Task: estimate the DFT (PBEsol) result for AuRuMoTi (space group F4̄3m, cubic) (external pressure of 2 GPa).
Answer: electronic density of states near the Fermi level (within about 0.2 eV) 1.289 states/eV per atom and average Fermi velocity 2.012 10⁵ m/s

Q: What does GW (G₀W₀@PBE) give for ZrSi₂GeO₈ (space group P1̄, triclinic)?
A: The theoretical E_g (direct) is 4.626 eV.

Q: What does DFT (PBEsol) give for BiFe₂AsO₆ (space group R3, rhombohedral) (nonmagnetic calculation)?
A: The theoretical E_gap is 0.00 eV.

Q: What does DFT (PBE) give for MgCu₂SiO₄ (space group P3̄m1, trigonal)?
A: The volume per atom is 11.0 A^3/atom.

Q: What does DFT (PBE) give for Cu₃Cd₃P₄ (space group P4̄2m, tetragonal)?
A: The electronic density of states near the Fermi level (within about 0.2 eV) is 0.467 states/eV per atom.

Task: estimate the DFT (PBE) result for TaHfC₂ (space group P4/mmm, tetragonal) (external pressure of 5 GPa).
Answer: electronic density of states near the Fermi level (within about 0.2 eV) 0.268 states/eV per atom

Q: What does PBE+D3 give for bct Sn (space group I4/mmm, tetragonal)?
A: The elastic stiffness constant C13 is 46.46 GPa, the elastic stiffness constant C33 is 46.61 GPa, the elastic stiffness constant C44 is 20.94 GPa, the Poisson's ratio (Voigt–Reuss–Hill average) is 0.419, the polycrystalline longitudinal sound velocity is 2.871 km s⁻¹ and the S-wave velocity of the polycrystalline material is 1.072 km s⁻¹.
Measurements on Sn (I41/amd) find a longitudinal speed of sound of 3.32 km/s (298 K) and a transverse speed of sound of 1594 m/s (293 K). Measurements on Sn (beta (white tin), I41/amd) find a Poisson's ratio of 0.33.

Q: What does SevenNet-l3i5 (machine-learned potential) give for Ga₃In₂Sb₅ (space group R3m, rhombohedral) ((0001) plane strained biaxially by -2%)?
A: The volume per atom is 31.8 A^3/atom.

Task: estimate the DFT-LDA result for β-Co.
Answer: density 9.767 g/cm³, avg. NN distance r_NN 2.420 Å, unit-cell edge length a 3.422 Å and mean distance between the cobalt site and the 12 closest atoms 2.420 Å
In experiments on it, the density is 8.8 g/cm³ (fcc, 298 K) and a = 3.537 Å (alpha, fcc).

Task: estimate the HSE06@PBE result for BaO₆BrCl (space group Cc, monoclinic) ((010) plane strained biaxially by +2.4%).
Answer: theoretical E_gap 5.73 eV

Q: What does HSE06@PBE give for Lu3NbO7 (space group Cmcm)?
A: The theoretical E_gap is 4.83 eV.
In the lab, Lu3NbO7 (alloy, Fm-3m) shows a band gap of 3.8 eV (absorption edge in optical transmission).

Q: What does DFT (PBEsol) give for EuGe₂ (space group P6/mmm, hexagonal) (remark: doubtful)?
A: The electronic density of states near the Fermi level (within about 0.2 eV) is 0.693 states/eV per atom and the spin polarization ratio near the Fermi energy is 43.99 %.